First-principles data

Formula; Space group; Method; Result; lab value
Rb3CuF5; P4/mbm; r2SCAN meta-GGA; "distance to the next valence band of its spin 0.00 eV; distance to the valence top of the other spin 0.43 eV"; -
Sc6SiS5; C2/m; r2SCAN meta-GGA; "electrons per atom (filled shells, Sc 3d) 1.9; band centre from the Fermi level (filled shells, Sc 3d) -3.47 eV; electrons per atom (filled shells, Si 3p) 3.4; band centre from the Fermi level (filled shells, Si 3p) -2.44 eV; electrons per atom (filled shells, S 3p) 4.8; band centre from the Fermi level (filled shells, S 3p) -5.41 eV"; -
CaRh3ZnGa; P-6m2; r2SCAN meta-GGA; "mean Bader charge (Ca) 1.45 e; mean Bader charge (Rh) -0.68 e; mean Bader charge (Zn) 0.23 e; mean Bader charge (Ga) 0.37 e"; -
In2Te2S; Imm2; r2SCAN+rVV10; mean electron mass 0.16 electron masses; -
ordered Ba1.5Sr0.5MgSi2O7; Cm; r2SCAN meta-GGA; "electron density of states mass 0.48 m_e; effective density of conduction states at 300 K 8.2e+18 per cm³; distance to the next conduction band 0.99 eV; hole mass 7.5 m_e; hole density of states mass 10 m_e; effective density of valence states at 300 K 8.1e+20 per cm³"; -
Sr2ZnBiAs; Cmc21; r2SCAN+rVV10; energy of formation -1.01 eV per atom; -
Ag3PO4; I-42m; r2SCAN meta-GGA; volume 14.3 Å³ per atom; Ag3PO4 (P-43n): volume 13.68 Å³/atom (diffraction)
Cu8AuSe6; R-3; r2SCAN meta-GGA; volume 18.2 Å³ per atom; -
Na2UBr6; P-3m1; r2SCAN+U; "mean Bader charge (Na) 0.88 e; mean Bader charge (U) 2.28 e; mean Bader charge (Br) -0.67 e"; -
Cr3RuRh2; P4/mmm; r2SCAN meta-GGA; calculated band gap 0.00 eV; -
Ca2Pd5Al2Sn; P4/mbm; r2SCAN meta-GGA; "interband ε2 (3 eV) 7.4; interband ε2 (5 eV) 6.2"; -
NaYZn(SO4)3; R3c; HSE06 hybrid DFT; "calculated least direct gap 6.63 eV; calculated band gap with spin-orbit coupling 6.63 eV"; -